First-principles data

## HfCoNi in Imma, 1 + 1 superlattice
PET-OMat-S (machine-learned potential) results
G_H: 73.39 GPa
polycrystalline Young's modulus (Hill): 192.9 GPa
highest Γ-point phonon frequency of the simulation cell: 334.6 1/cm
Poisson's ratio (Voigt–Reuss–Hill average): 0.314
polycrystalline longitudinal sound velocity: 4.740 km/s
polycrystalline transverse sound velocity: 2.466 km/s

## GaSb-I
GGA-PBEsol results
G_H: 30.53 GPa
polycrystalline Young's modulus (Hill): 76.24 GPa
elastic stiffness c11: 79.60 GPa
elastic stiffness c12: 36.02 GPa
elastic stiffness c44: 38.27 GPa
Poisson's ratio (Voigt–Reuss–Hill average): 0.249
lab value: shear modulus 34.2 GPa (isotropic average of measured elastic constants), Young's modulus 85 GPa (polycrystal, 298 K), C11 88.5 GPa (cubic, 298 K), C12 40.2 GPa (300 K), C44 43.22 GPa (single crystal, 300 K), Poisson's ratio 0.3 (sphalerite)

## rhombohedral YLaCF in R-3m, rhombohedral, 2 + 2 superlattice
PET-MAD-S 1.6 (machine-learned potential) results
G_H: 51.99 GPa
polycrystalline Young's modulus (Hill): 126.0 GPa
elastic stiffness c11: 151.8 GPa
elastic stiffness c12: 38.38 GPa
elastic stiffness c13: 38.38 GPa
elastic stiffness c33: 124.9 GPa

## hexagonal PdAgCo2 in P-6m2, hexagonal, 1 + 1 superlattice
EAM (force field) results
G_H: 50.56 GPa
polycrystalline Young's modulus (Hill): 137.3 GPa
elastic stiffness c11: 249.4 GPa
elastic stiffness c12: 145.9 GPa
elastic stiffness c13: 108.9 GPa
elastic stiffness c33: 230.9 GPa

## tetragonal Al2SbAs in P-4m2, tetragonal, 3 + 3 superlattice
GGA-PBEsol results
G_H: 32.88 GPa
polycrystalline Young's modulus (Hill): 83.79 GPa

## monoclinic Al2GaInAs3Sb in P21, monoclinic, 2 + 2 superlattice
PET-MAD-S 1.6 (machine-learned potential) results
G_H: 32.68 GPa
polycrystalline Young's modulus (Hill): 82.94 GPa

## hexagonal VMgAs2 in P63/mmc, hexagonal
PET-OMat-S (machine-learned potential) results
G_H: 38.92 GPa
polycrystalline Young's modulus (Hill): 99.47 GPa
elastic stiffness c11: 102.8 GPa
elastic stiffness c12: 41.06 GPa
elastic stiffness c13: 64.33 GPa
elastic stiffness c33: 155.9 GPa

## monoclinic GaLiSeS in P2/c, monoclinic, 2 + 2 superlattice
PET-OMAD-S+D3(BJ) (machine-learned potential) results
G_H: 30.26 GPa
polycrystalline Young's modulus (Hill): 77.82 GPa
Poisson's ratio (Voigt–Reuss–Hill average): 0.286
polycrystalline longitudinal sound velocity: 4.654 km/s
polycrystalline transverse sound velocity: 2.549 km/s
Debye temperature Θ_D from the average sound velocity: 330.9 K